Band gap: theory against experiment

HgIn2Te4 (I-42m). Calculations give 0.94 eV with GW (G0W0 from PBE), 0.87 eV with DFT-r2SCAN and 1.80 eV with PBE0. Measurements give 0.9 eV (defect stannite, single crystal, 300 K, direct, E perpendicular to c, electroreflectance).

RbMoO3(IO3) (Pna21). Calculations give 3.75 eV with DFT-HSE06 and 2.83 eV with DFT-r2SCAN. Measurements give 3.1 eV (approximate).

Am (Fm-3m). Calculations give 0.00 eV with DFT-r2SCAN. Measurements give 0 eV (fcc, a metal, no gap).

LuMo6Se8 (R-3). Calculations give 0.00 eV with DFT-r2SCAN. Experiment gives 0 eV (PbMo6S8 type, a metal, no gap).

urea (CH4ON2). Calculations give 8.41 eV with GW (G0W0 from HSE06), 6.65 eV with DFT-HSE06 and 4.98 eV with DFT-PBE. Measurements give 6.18 eV (optical gap, optical data).

SrCu2SiS4 (P3121). Calculations give 3.30 eV with DFT-HSE06, 2.39 eV with DFT-r2SCAN and 3.51 eV with DD-r2SCANH with spin-orbit coupling. In the lab it is 3.04 eV (powder, 295 K, diffuse reflectance).

orthorhombic perovskite CdSnO3. Calculations give 1.62 eV with DFT-r2SCAN, 2.57 eV with DFT-HSE06 and 0.83 eV with DFT-PBEsol. Measurements give 3.0 eV (powder).

rock-salt LaSe (Fm-3m). Calculations give 0.00 eV with DFT-HSE06, 0.00 eV with DFT-PBEsol and 0.00 eV with DFT-PBE. In the lab it is 0 eV (NaCl type, a metal, no gap).

Gadox (Gd2O2S). Calculations give 3.01 eV with mBJ, 2.05 eV with DFT-PBE and 3.00 eV with DFT-r2SCAN. Measurements give 4.6 eV (optical gap, roughly, at an unstated temperature).

YCu2 (Imma). Calculations give 0.00 eV with DFT-PBEsol, 0.00 eV with DFT-PBE and 0.00 eV with DFT-r2SCAN. In the lab it is 0 eV (a metal, no gap).

UPt2Si2 (P4/nmm). Calculations give 0.00 eV with AM05, 0.00 eV with DFT-r2SCAN and 0.00 eV with DFT-HSE06. Measurements give 0 eV (CaBe2Ge2 type, a metal, no gap).

UB2C (R-3m). Calculations give 0.00 eV with DFT (LDA), 0.00 eV with DFT-HSE06 and 0.00 eV with DFT-PBEsol. In the lab it is 0 eV (β, rhombohedral, a metal, no gap).

Li2PbGeS4 (I-42m). Calculations give 2.05 eV with DFT (LDA), 2.64 eV with DFT-r2SCAN and 3.03 eV with mBJ. In the lab it is 2.41 eV.

rock-salt EuTe. Calculations give 0.00 eV with DFT-PBE, 0.75 eV with DFT-HSE06 and 2.19 eV with PBE0. Measurements give 2.0 eV (NaCl type, 4f to 5d(t2g) conduction band) and 2.06 eV (optical gap, 1.7 K, 4f-5d edge, optical spectroscopy).

Ca2FeO3Cl (P4/nmm). Calculations give 0.00 eV with DFT (LDA), 1.91 eV with DFT-r2SCAN and 3.87 eV with DFT-HSE06. In the lab it is 2.19 eV (ellipsometry).

skutterudite LaFe4As12. Calculations give 0.00 eV with DFT-PBE, 0.00 eV with optB86b-vdW and 0.00 eV with DFT-r2SCAN. In the lab it is 0 eV (a metal, no gap).